DFT results

crystal, symmetry, case, theory, cell volume per atom [Å^3/atom], lab value
Au, Fm-3m, +1.5% uniaxial strain along [001], PET-MAD-S 1.6 (machine-learned potential), 18, unstrained Au (Fm-3m): volume = 16.96 Å³/atom (diffraction)